Simulation summary

- α-CaF2: PET-MAD-S 1.6 (machine-learned potential) mean atomic volume 13.5 A^3/atom; vs expt.: volume 13.59 Å³/atom (298 K, diffraction)
- GaSc2N3 in I4/mmm, +2% biaxial strain in the (001) plane: LDA calculated smallest direct gap 0.431 eV
- MgBaSe2 in P6_3/mmc: r²SCAN directional harmonic mean hole mass ⟨1/mh*⟩⁻¹ 0.395 m_e
- W3Rh2Pt in P4/mmm: r²SCAN ΔEf -0.17 eV per atom